Computed values

compound & space group & functional & result & expt. \\
\hline
trigonal Al3NPAs & P3m1, No. 156 & PET-MAD-S 1.6 (machine-learned potential) & average volume per atom 18 Å³ per atom & - \\
cubic InAs & Pa-3, No. 205 & PET-OMAD-S (machine-learned potential) & incompressibility 53 GPa & InAs (F-43m): bulk modulus = 57.9 GPa (from measured elastic constants) \\
tetragonal YGaN2 & P-4m2, No. 115 & DFT-PBE & static dielectric constant 14 & - \\
Al3AsBi2 & P3m1 & DFT-r2SCAN & lowest q = 0 optical phonon frequency ν_opt (minus sign if imaginary) 34.80 cm⁻¹ & - \\